Calculated properties

crystal, symmetry, system, functional, remark, result, observed
C15 HfV2, Fd-3m, -, r2SCAN, -, isotropic shear modulus 35.3 GPa; isotropic Young's modulus 96.2 GPa; elastic constant C11 153 GPa; elastic constant C12 81.6 GPa; elastic constant C13 107 GPa; elastic constant C33 196 GPa, "C11 128 GPa (Laves C15, 200 K), C12 102 GPa (Laves C15, 200 K)"
Cs₅P₅Se₁₂, P4̄, -, optB86b-vdW, -, formation energy -0.63 eV per atom, -
cyanospinel potassium tetracyanomercurate, -, -, r²SCAN0, -, formation energy -0.01 eV per atom, formation enthalpy -32.2 kJ/mol
tantalum, Im3̄m, -, r²SCANh, -, bulk modulus 207 GPa, bulk modulus 192 GPa (bcc)
Ni₂Mo₃O₈, P6₃mc, -, PBE, in its own antiferromagnetic order, net magnetic moment 0.00 μB per atom, -
Ga4SnS7, Pc, -, r²SCAN+rVV10, -, cohesive energy 3.87 eV per atom, -
perovskite potassium cobalt fluoride, -, -, r²SCANh, in its own antiferromagnetic order, net magnetic moment 0.00 μB per atom, -
rock-salt lanthanum monoselenide, Fm3̄m, -, revPBE, -, lattice constant a 6.144 Å, a = 6.067 Å (fcc)
orthorhombic germanium monosulfide, Pnma, -, BLYP, it relaxed far from the starting structure, static dielectric constant 5.5, static permittivity 25.1 (along c)
double perovskite cesium sodium iron chloride, Fm3̄m, -, vdW-DF-cx, -, formation energy -1.68 eV per atom, -
RbSb, P2₁2₁2₁, at the r2SCAN+rVV10 geometry, B3LYP, -, calculated band gap 1.53 eV, band gap 0.88 eV
cubic GaV₄Se₈, -, -, PBEsol, -, formation energy -0.75 eV per atom, -
catangasite (CTGS), -, -, r2SCAN, -, static dielectric constant 26.7, "static permittivity 16.29 (in the basal plane, 295 K, free)"
BaCuSeF, P4/nmm, -, PBEsol, -, formation energy -2.05 eV per atom, -
cesium tetrachlorocuprate, Pnma, -, vdW-DF-cx, -, isotropic shear modulus 4.89 GPa; isotropic Young's modulus 13.1 GPa; isotropic Poisson's ratio 0.335; elastic constant C11 23.4 GPa; elastic constant C12 5.5 GPa; elastic constant C13 10.2 GPa, -
gallium trichloride, C2/m, -, RPBE, it relaxed far from the starting structure, lattice constant a 12.765 Å; lattice constant b 9.131 Å; lattice constant c 7.883 Å; cell angle β 126.24 degrees, -
CsCl-type LuIr, -, -, AM05, -, spin moment of Ir 0.00 μB, -
B20 iron monosilicide, -, -, revTPSS, -, isotropic shear modulus 167 GPa; isotropic Young's modulus 408 GPa; isotropic Poisson's ratio 0.224; elastic constant C11 451 GPa; elastic constant C12 145 GPa; elastic constant C13 145 GPa, "shear modulus 116.5 GPa (ultrasonic interferometry with synchrotron X-rays), Young's modulus 310 GPa, C11 316.7 GPa (single crystal, 300 K), C12 112.9 GPa (single crystal, 292.8 K, ultrasonic pulse-echo)"
CeSn₃, Pm3̄m, -, revPBE+D3, -, isotropic shear modulus 40.6 GPa; isotropic Young's modulus 102 GPa; isotropic Poisson's ratio 0.253; elastic constant C11 108 GPa; elastic constant C12 49.2 GPa; elastic constant C13 49.2 GPa, "Young's modulus 69 GPa (nanoindentation), C11 81 GPa"
NaIn(TeO₃)₂, Pbca, -, revTPSS, -, formation energy -1.35 eV per atom, -
Tl₂CeP₂S₇, P2₁/c, -, OFR2, -, formation energy -0.81 eV per atom, -
BaTi4O9, Pmmn, -, r2SCAN, "of the electrons alone, at long wavelengths", birefringence 0.0692, -
calcium tantalum oxynitride, Pmc2₁, -, PBE+D3, -, formation energy -2.48 eV per atom, -
cubic silicon nitride, -, -, vdW-DF2, -, formation energy -0.70 eV per atom, "formation enthalpy -776 kJ/mol, or -1.149 eV/atom (powder, oxide melt drop solution calorimetry)"